Computed values

Formula & Symmetry & System & Theory & Result & experiment \\
\hline
trigonal Co₅Cu & P3̄m1 & biaxial ε∥ = -0.8%, (0001) plane & PBE & a 2.473 Å; c-axis lattice parameter 12.38 Å; crystal density 9.069 g cm⁻³; ⟨dNN⟩ 2.462 Å; shortest Cu–X distance (X in the first shell) 2.473 Å; distance from Cu to its farthest first-shell neighbor 2.577 Å & - \\
TiMoSi4 & Amm2 & +1.2% biaxial strain in the (100) plane & PBEsol & a 3.524 Å; b lattice parameter 3.501 Å; c-axis lattice parameter 13.65 Å; crystal density 5.054 g cm⁻³; ⟨dNN⟩ 2.488 Å; shortest Mo–X distance (X in the first shell) 2.589 Å & - \\
orthorhombic HfO₄Si & Fmmm & biaxial ε∥ = +2.4%, (100) plane & PBEsol & a 5.425 Å; b lattice parameter 13.85 Å; c-axis lattice parameter 15.32 Å; crystal density 3.122 g cm⁻³; ⟨dNN⟩ 1.732 Å; shortest Hf–X distance (X in the first shell) 1.916 Å & unstrained HfO4Si (zircon type (hafnon), I41/amd): density = 6.97 g/cm³ (synthetic) \\
Ga2Cu & P4/mmm & - & PBE & a 4.200 Å; c-axis lattice parameter 2.919 Å; crystal density 6.548 g cm⁻³; ⟨dNN⟩ 2.557 Å & a = 2.83, c = 5.839 Å (θ, tetragonal) \\
beta-Li2TiO3 & C2/c & +1% biaxial strain in the (100) plane & PBE & a 5.066 Å; b lattice parameter 8.924 Å; c-axis lattice parameter 9.896 Å; crystal density 3.319 g cm⁻³; ⟨dNN⟩ 2.008 Å; shortest O–X distance (X in the first shell) 1.963 Å & Li2TiO3 (C2/c): a = 5.049, b = 8.807, c = 9.715 Å (powder X-ray diffraction, on the paper's own axes); unstrained Li2TiO3 (C2/c): density = 3.42 g/cm³ \\
rhombohedral Bi₂FeO₆Ru & R3 & biaxial ε∥ = +1.6%, (0001) plane & PBE & a 5.755 Å; c-axis lattice parameter 13.52 Å; crystal density 8.618 g cm⁻³; ⟨dNN⟩ 2.099 Å; shortest Fe–X distance (X in the first shell) 2.001 Å; distance from Fe to its farthest first-shell neighbor 2.196 Å & - \\
monoclinic CoGe₃KO₈ & C2 & - & PBE+U & a 9.059 Å; b lattice parameter 14.02 Å; c-axis lattice parameter 7.672 Å; interaxial angle β in the conventional cell 116.4 ° & - \\
BiSbSTe2 & - & sheet & PBEsol & a 4.167 Å; ⟨dNN⟩ 2.949 Å; z_max − z_min of the atomic positions 6.904 Å; shortest S–X distance (X in the first shell) 2.902 Å; distance from S to its farthest first-shell neighbor 2.969 Å & - \\
CaIrS2O & Cmcm & at 10 GPa & r2SCAN & a 3.554 Å; b lattice parameter 10.69 Å; c-axis lattice parameter 7.856 Å; crystal density 6.953 g cm⁻³; ⟨dNN⟩ 2.231 Å; shortest Ir–X distance (X in the first shell) 2.133 Å & - \\
Fe2HfTiO6 & R3 & at 4.5 GPa & LDA & a 4.802 Å; c-axis lattice parameter 14.03 Å; crystal density 7.714 g cm⁻³; ⟨dNN⟩ 1.920 Å; shortest Hf–X distance (X in the first shell) 2.000 Å; distance from Hf to its farthest first-shell neighbor 2.111 Å & - \\
Al2InGa3N3P3 & P31m & - & r2SCAN & a 6.122 Å; c-axis lattice parameter 5.875 Å; crystal density 4.467 g cm⁻³; ⟨dNN⟩ 2.079 Å & - \\
Ge3Si2C & Imm2 & +1.5% uniaxial strain along [001] & LDA & a 3.631 Å; b lattice parameter 10.87 Å; c-axis lattice parameter 5.236 Å; crystal density 4.599 g cm⁻³; ⟨dNN⟩ 2.074 Å; shortest C–X distance (X in the first shell) 1.878 Å & - \\
tetragonal B₂FeRu₅Zr₂ & P4/mbm & - & PBE & a 9.316 Å; c-axis lattice parameter 3.077 Å & - \\
monoclinic Cd₃SeTe₂ & Cm & +1% axial strain in the [001] direction & PBEsol & a 14.88 Å; b lattice parameter 4.487 Å; c-axis lattice parameter 12.80 Å; crystal density 5.777 g cm⁻³; ⟨dNN⟩ 2.726 Å; shortest Se–X distance (X in the first shell) 2.644 Å & - \\
monoclinic HfS₃ & P2₁/m & - & PBE+D3(BJ) & a 5.045 Å; b lattice parameter 3.573 Å; c-axis lattice parameter 8.876 Å; crystal density 5.747 g cm⁻³; ⟨dNN⟩ 2.333 Å; interaxial angle β in the conventional cell 97.14 ° & a = 5.092, b = 3.595, c = 8.967 Å (diffraction, on the paper's own axes), density = 5.7 g/cm³ \\
trigonal Ga₂Ge₂O₅ & P3̄m1 & - & rev-vdW-DF2 & a 3.104 Å; c-axis lattice parameter 12.83 Å; crystal density 5.660 g cm⁻³; ⟨dNN⟩ 2.133 Å & - \\
monoclinic LaO₈ScTa₂ & Cm & biaxial ε∥ = -1.5%, (001) plane & PBEsol & a 14.73 Å; b lattice parameter 3.830 Å; c-axis lattice parameter 5.548 Å; crystal density 7.165 g cm⁻³; ⟨dNN⟩ 1.968 Å; shortest Ta–X distance (X in the first shell) 1.826 Å & - \\
cuprite (Cu₂O) & - & +1% axial strain in the [111] direction & PBEsol & a 4.233 Å; crystal density 6.268 g cm⁻³; ⟨dNN⟩ 1.833 Å; shortest O–X distance (X in the first shell) 1.833 Å; distance from O to its farthest first-shell neighbor 1.834 Å; ⟨ε⊥⟩ -0.484 % & unstrained Cu2O (cubic cuprite, Pn-3m): a = 4.267 Å (powder X-ray diffraction); unstrained Cu2O (cubic, Pn-3m): density = 6 g/cm³ \\
cubic Ga₄N₃P & P4̄3m & - & PBE & a 4.803 Å; crystal density 5.274 g cm⁻³; ⟨dNN⟩ 2.058 Å; shortest P–X distance (X in the first shell) 2.241 Å; distance from P to its farthest first-shell neighbor 2.241 Å & - \\
rhombohedral BInSb₂ & R3m & - & r2SCAN & a 4.144 Å; c-axis lattice parameter 21.20 Å; crystal density 5.832 g cm⁻³; ⟨dNN⟩ 2.441 Å & - \\
orthorhombic Hf₇Si₈Zr & Pmmm & under 16 GPa pressure & r2SCAN & a 3.794 Å; b lattice parameter 7.568 Å; c-axis lattice parameter 8.690 Å; crystal density 10.42 g cm⁻³; ⟨dNN⟩ 2.677 Å; shortest Zr–X distance (X in the first shell) 2.688 Å & - \\
rhombohedral BiSbTe₃ & R3̄m & - & PBE+D3(BJ) & a 4.329 Å; c-axis lattice parameter 60.10 Å; crystal density 7.287 g cm⁻³; ⟨dNN⟩ 3.071 Å; shortest Sb–X distance (X in the first shell) 3.017 Å; distance from Sb to its farthest first-shell neighbor 3.159 Å & - \\
rhombohedral BiGeSbTe₄ & R3̄m & +2% axial strain in the [11̄00] direction & rVV10 & a 4.463 Å; c-axis lattice parameter 82.62 Å; crystal density 6.471 g cm⁻³; ⟨dNN⟩ 3.076 Å; shortest Te–X distance (X in the first shell) 3.061 Å; distance from Te to its farthest first-shell neighbor 3.327 Å & - \\
anatase (O₂Ti) & - & biaxial ε∥ = +1%, (001) plane & PBEsol & a 3.817 Å; c-axis lattice parameter 9.422 Å; crystal density 3.865 g cm⁻³; ⟨dNN⟩ 1.946 Å; shortest Ti–X distance (X in the first shell) 1.946 Å; distance from Ti to its farthest first-shell neighbor 1.975 Å & unstrained O2Ti (I41/amd): a = 3.784, c = 9.514 Å (diffraction); unstrained O2Ti (anatase, I41/amd): density = 3.89 g/cm³ \\
M'-O₄TaY & P2/c & biaxial ε∥ = +1.2%, (001) plane & PBEsol & a 5.166 Å; b lattice parameter 5.487 Å; c-axis lattice parameter 5.246 Å; crystal density 7.510 g cm⁻³; ⟨dNN⟩ 1.982 Å; shortest Y–X distance (X in the first shell) 2.266 Å & O4TaY (M' monoclinic, P2/c): density = 7.55 g/cm³ (lightly doped phosphor); O4TaY (P2/c): a = 5.108 Å (powder XRD, on the paper's own axes) \\
rhombohedral HfN₅Ti₄ & R3̄m & biaxial ε∥ = +1%, (0001) plane & PBEsol & a 3.055 Å; c-axis lattice parameter 36.57 Å; crystal density 7.413 g cm⁻³; ⟨dNN⟩ 2.136 Å; shortest Ti–X distance (X in the first shell) 2.121 Å; distance from Ti to its farthest first-shell neighbor 2.148 Å & - \\
orthorhombic F₃LiZn & Cmcm & - & PBE & a 2.969 Å; b lattice parameter 9.677 Å; c-axis lattice parameter 7.504 Å; crystal density 3.984 g cm⁻³; ⟨dNN⟩ 2.016 Å; shortest F–X distance (X in the first shell) 1.976 Å & - \\
pilsenite (Bi₄Te₃) & - & - & PBEsol & a 4.440 Å; c-axis lattice parameter 41.48 Å; crystal density 8.572 g cm⁻³; ⟨dNN⟩ 3.095 Å & a = 4.447 Å (powder XRD), density = 8.45 g/cm³ (pilsenite) \\
orthorhombic HfSi₄Ti & Amm2 & - & PBEsol & a 3.598 Å; b lattice parameter 3.585 Å; c-axis lattice parameter 13.88 Å; crystal density 6.284 g cm⁻³; ⟨dNN⟩ 2.521 Å & - \\
orthorhombic SSe₅Sn₆ & Amm2 & biaxial ε∥ = -2%, (001) plane & rev-vdW-DF2 & a 12.50 Å; b lattice parameter 4.147 Å; c-axis lattice parameter 11.83 Å; crystal density 6.172 g cm⁻³; ⟨dNN⟩ 2.740 Å; shortest Sn–X distance (X in the first shell) 2.626 Å & - \\
rhombohedral CrO₃V & R3c & - & PBE+U & a 5.099 Å; c-axis lattice parameter 13.97 Å & - \\
Nb7Co6 & R-3m & -0.75% biaxial strain in the (0001) plane & PBE & a 4.935 Å; c-axis lattice parameter 26.23 Å; crystal density 9.037 g cm⁻³; ⟨dNN⟩ 2.542 Å; shortest Co–X distance (X in the first shell) 2.410 Å; distance from Co to its farthest first-shell neighbor 2.995 Å & - \\